Q: What does DFT-r2SCAN give for LaPt6B2 (R-3m)?
A: The V/N is 15.8 Å^3/atom.

Task: estimate the DFT-r2SCAN result for MgRhF₆ (R-3).
Answer: ΔEf -2.51 eV atom⁻¹

Task: estimate the r2SCAN+rVV10 result for ThTe₂ (P4/nmm) (ISPIN = 1).
Answer: computed band-gap energy 0.07 eV

As measured, Al2SiO5 (Pnma) has a formation enthalpy of -2586.4 kJ/mol (sillimanite, 298 K).
Q: What does DFT-r2SCAN give for sillimanite (Al₂SiO₅)?
A: The ΔEf is -3.20 eV atom⁻¹.

Q: What does our DFT code (r2SCAN) give for sodium-doped SnS (10^19.43 cm⁻³) codoped with lead (10^19.4 cm⁻³) and grown at T = 300 °C with anion share 1 (remark: an upper limit)?
A: The log10 of the compensating charge concentration in cm⁻³ is 12.

Q: What does our DFT code (PBEsol) give for MoSe2: monolayer MoSe2 with 3 H added and 2 Se removed, structure 9bc075?
A: The relative energy (starting structure = 0) is -0.15 eV.

Task: estimate the DFT-r2SCAN result for TlScO₂ (R-3m).
Answer: density ρ 8.01 g/cm3, formation energy ΔEcp relative to the most competing phases 106 meV per atom and cohesive energy Ec 5.50 eV atom⁻¹

Task: estimate the rev-vdW-DF2 result for LiBO2 (I-42d).
Answer: magnetic moment 0.00 μ_B/atom

Q: What does PET-MAD, by classical dynamics give for Li3ZnInS4 (Pc) (element: Li, temperature: 600, vacancies: 2)?
A: The log₁₀ Dtr of Li (or upper bound) at 600 K for a vacancy fraction of 2% on its sublattice (universal-potential MD) is -5.45 cm²/s, the log σ_ion (or upper bound) for Li from uMLIP MD at T = 600 K and 2% Li-site vacancy concentration is -0.46 S/cm and the Arrhenius barrier E_act for Li diffusion at a vacancy fraction of 2% on Li sites, by MD with a universal ML force field is 0.28 eV.

As measured, GaP (F-43m) has a smallest direct gap of 2.78 eV (E0 end point of the alloy series).
Q: What does DFT-HSE06 give for 3C-GaP?
A: The computed minimum vertical gap between the valence and conduction bands is 2.79 eV.

Task: estimate the Quantum ESPRESSO (PBE) result for 32 µm of 3C-C, doped to 2e15 cm⁻³.
Answer: V_(BR) 4550 V and electron vd at breakdown 1.72 10⁷ cm/s

As measured, SrSnO3 (Pnma) has a band gap of 3.93 eV.
Task: estimate the DFT-HSE06 result for orthorhombic SrSnO3 (Pnma).
Answer: computed band-gap energy 3.53 eV

Q: What does rev-vdW-DF2 give for B₂SeS (R3m)?
A: The computed minimum vertical gap between the valence and conduction bands is 3.01 eV.

Experiment gives Co (Fm-3m) a volume of 11.17 Å³/atom (diffraction).
Q: What does DFT-PBE give for Co (Fm-3m) (no spin)?
A: The V/N is 10.3 Å^3/atom.

Task: estimate the TASK result for Sr₂MgZnF₈ (Cm).
Answer: computed energy difference ΔEg between the smallest direct and fundamental band gaps in TASK 0.51 eV

Task: estimate the VASP (PBEsol) result for WS2 with 40% MoS2, doped with 10^20.43 cm⁻³ Nb, grown at 1100 °C with anion share 0.8.
Answer: log10 of the hole concentration in cm⁻³ 20.43, log₁₀ solid solubility (cm⁻³) 20.94 and dopant supersaturation -0.380 eV

Q: What does our DFT code (PBEsol) give for Si: silicon with 3 B and 1 Ga added, and 3 Si removed, structure fc3de0?
A: The relative energy (starting structure = 0) is -0.07 eV.

Q: What does PET-MAD, in a cluster expansion on structures that the potential relaxed and DFT didn't give for CaThGe3 (P-4m2) (pair: Ca Th)?
A: The antisite fraction at 1000 K from an MLIP-based cluster expansion is 0.0 % and the E_ord (MLIP-CE) is 118 meV per atom.

Q: What does DFT-r2SCAN give for the (001) surface of BaLa3Pr2Ni6 (P21/m) (no spin)?
A: The work function is 2.06 eV.

Q: What does DFT-PBE give for HfAu (P4/nmm)?
A: The magnetic moment is 0.00 μ_B/atom.

Q: What does DFT-HSE06 give for Rb₂SbF₅ (Cmcm)?
A: The computed band-gap energy is 6.12 eV.

Task: estimate the BEEF-vdW result for Ba₂(PO₄)I (P2₁/c).
Answer: V/N 23.9 Å^3/atom

Task: estimate the r2SCAN+rVV10 result for the (10-12) surface of Ti2AlN (P63/mmc).
Answer: specific surface energy 2.46 J m⁻²

Task: estimate the DFT-HSE06 result for Na₂TlCuO₂ (I4/mmm).
Answer: computed band-gap energy 0.74 eV

Q: What does VASP (PBEsol with hybrid band edges) give for GaP:Zn (N_Zn = 10^20.1 cm⁻³, T_growth = 1000 °C, anion share = 0.6)?
A: The log10 of the hole concentration in cm⁻³ is 19.52, the log10 of the compensating charge concentration in cm⁻³ is 19.55 and the dopant supersaturation is 0.0458 eV.

Experiment gives PbI2 (P-3m1) a band gap of 2.32 eV (298 K, direct).
Q: What does DFT-HSE06 give for PbI₂ (P6₃/mmc)?
A: The computed minimum vertical gap between the valence and conduction bands is 3.18 eV.

Task: estimate the DFT-r2SCAN result for MgInAlO₄ (P2/m).
Answer: density ρ 4.91 g/cm3, formation energy ΔEcp relative to the most competing phases 24 meV per atom and cohesive energy Ec 5.41 eV atom⁻¹

Q: What does our DFT code (PBE) give for Os₃Pt on Os(0001) at 150 °C and 100 Pa (remark: counted from water less hydrogen)?
A: The energy of O* is -0.23 eV.

Experimentally, Li2BaSiSe4 (I-42m) has a band gap of 2.47 eV (tetragonal).
Task: estimate the DFT-HSE06 result for Li₂BaSiSe₄ (I-42m).
Answer: computed minimum vertical gap between the valence and conduction bands 2.84 eV

Q: What does DFT-PBE give for the (001) surface of LiBa2MgSi2 (P-4m2)?
A: The work function is 2.10 eV.

Q: What does DFT-r2SCAN give for MgTiO₂ (P6₃/mmc)?
A: The ΔEf is -2.84 eV atom⁻¹.

Q: What does RPBE give for the (11-21) surface of HoPdIn (P-62m)?
A: The N adsorption energy (RPBE) is -0.74 eV.